How well do first-principles methods describe Rb2Na4Co2O5 (P42/mnm)?

Volume: calculated: r2SCAN+rVV10 15.71 Å³/atom; r2SCAN+U 16.16 Å³/atom | measured: 16.47 Å³/atom (diffraction)